corundum-type gallium(III) oxide, +1.5% uniaxial strain along [1-100] by LDA => volume per atom 9.6 Å³ per atom; vs experiment: unstrained Ga2O3 (C2/m): volume = 10.44 Å³/atom (273 K, diffraction)